1. TaAu5 (space group C2/m), at 12 GPa: MS1 volume 16.1 Å³ per atom
2. Sc2PO (space group R-3m, rhombohedral): MACE-MPA-0 (machine-learned potential) formation energy -2.17 eV per atom
3. AuCuAg (space group P3m1, trigonal): MACE-MPA-0 (machine-learned potential) (remark: without LO-TO splitting) highest zone-center phonon frequency 154 cm⁻¹
4. CaLaAuIn (space group F-43m, cubic): SOGGA density of states within about 0.2 eV of the Fermi level 0.609 states/eV per atom, mean Fermi velocity 5.039 10⁵ m/s, shear modulus (Hill average) 20.31 GPa, Young's modulus (Hill average) 54.56 GPa, elastic constant C11 72.43 GPa, elastic constant C12 50.78 GPa
5. Pt8Cu (space group I4/mmm, tetragonal): DFT (PBEsol) formation energy -0.04 eV per atom
6. Ca2MgSe3 (space group P-3m1, trigonal): DFT (PBEsol) long-wavelength refractive index (mean over directions) 2.476, birefringence (extraordinary less ordinary index) 0.007
7. BaMg5P4 (space group P-3m1, trigonal), +1.5% strain applied along the [1-100] axis: DFT (r2SCAN) static dielectric constant 19.4
8. Ga4CO4 (space group I-4, tetragonal), +1% strain applied along the [110] axis: DFT (r2SCAN) energy relative to the unstrained cell 0.511 meV/atom, uniaxial stress, positive in tension 1.281 GPa
9. Pd2PtIn3 (space group P-3m1, trigonal): DFT (r2SCAN) density of states within about 0.4 eV of the Fermi level 0.322 states/eV per atom, highest zone-centre vibration of the computed cell 152.1 cm⁻¹, energy of mixing from PdIn and PtIn in the Pm-3m structure -19.20 meV/atom
10. SrPtO3 (space group Cmcm, orthorhombic): PET-OMAD-S (machine-learned potential) bulk modulus 155 GPa
11. delafossite AgAlO2 (space group R-3m), +1.6% biaxial strain in the (0001) plane: hybrid DFT (HSE06) computed smallest direct gap 4.226 eV
12. VPSe (space group Immm, orthorhombic): SevenNet-0 (machine-learned potential) (remark: without LO-TO splitting) highest zone-center phonon frequency 326 cm⁻¹
13. Mg2Ti3Ag (space group P4/mmm, tetragonal): r2SCAN+D3(BJ)-ATM (remark: doubtful) formation energy 0.20 eV per atom
14. ordered Sr0.25Ca0.75S (space group Cmmm, orthorhombic): hybrid DFT (HSE06) computed band gap 3.38 eV
15. Hf2CrN (space group R-3m): DFT (r2SCAN) volume 16.1 Å³ per atom
16. Na2SrSnS4 (space group I-42m, tetragonal): LDA+SOC computed band gap 1.93 eV [measured: Na2SrSnS4 (R3c): optical gap 3.12 eV (at an unstated temperature, from the absorption edge)]